Simulation summary

Calculations on Cs2SO4 in Pnma with r2SCAN meta-GGA yield an atomic volume of 20.3 Å³/atom. In the lab, Cs2SO4 (Pnma) shows a volume of 20.13 Å³/atom (diffraction).
With r2SCAN meta-GGA, we obtain for Ca2ScSe3 in Fddd an atomic volume of 23.8 Å³/atom.